monoclinic Sc₆NiRu₂Ir₃ (space group C2/m) by CHGNet 0.3.0 (machine-learned potential) => min. optical phonon freq. at Γ (imag. as negative) -41.30 cm-1
cubic Ca₃PBr₃ (space group Pm3̄m), -1% axial strain in the [001] direction by HSE06 => calculated bandgap energy 2.47 eV
hexagonal RbLuO₂ (space group P6₃/mmc) by PBEsol => volume 15.9 Å^3/atom [lab value: RbLuO2 (R-3m): volume 15.98 Å³/atom (diffraction)]
tetragonal AgZn₂GaSe₄ (space group I4̄2m) by PBEsol => volume 23.3 Å^3/atom
PdIn (space group Pm-3m), +2.25% uniaxial strain along [111] by SOGGA => calculated bandgap energy 0.00 eV [lab value: unstrained PdIn (B2, Pm-3m): band gap 0 eV (a metal, no gap)]
cubic LiAgPtSn (space group F4̄3m) by PET-OMAD-S (machine-learned potential) => bulk elastic modulus 107 GPa
CsBe4P3 (space group P4/mmm) by MACE-MPA-0 (machine-learned potential) => bulk elastic modulus 59 GPa
tetragonal Cu₂GaScS₄ (space group I4̄2m) by MACE-MPA-0 (machine-learned potential) => E_form -0.86 eV/atom
monoclinic HfO₂ (space group C2/m) by HSE06 => calculated bandgap energy 6.14 eV [lab value: HfO2 (amorphous): band gap 5.7 eV (electron energy loss spectroscopy)]
rhombohedral Zr₃SeS₅ (space group R3), ε_biax = +1% in the (0001) plane, all other strains zero by HSE06+D3 => calculated smallest direct gap 2.175 eV, energy relative to the unstrained structure 2.109 meV per atom, avg. in-plane stress (+ = tension) 1.500 GPa
trigonal YAgSeS (space group P3m1) by SevenNet-0 (machine-learned potential) => E_form -1.27 eV/atom
Hf2S3Te (space group P3m1) by rev-vdW-DF2 => volume 23.6 Å^3/atom
monoclinic ordered In₀.₅Ga₀.₂₅Al₀.₂₅As (space group Cm) by PET-OMAD-S (machine-learned potential) => min. optical phonon freq. at Γ (imag. as negative) 42.53 cm-1
tetragonal CoNi₂Ga (space group P4/mmm) by SCAN+rVV10 => calculated bandgap energy 0.00 eV
tetragonal Cu₃Ga (space group I4/mmm) by r2SCAN+rVV10 => volume 12.0 Å^3/atom
HfSeH2 (space group R3m) by optB88-vdW => E_form -0.81 eV/atom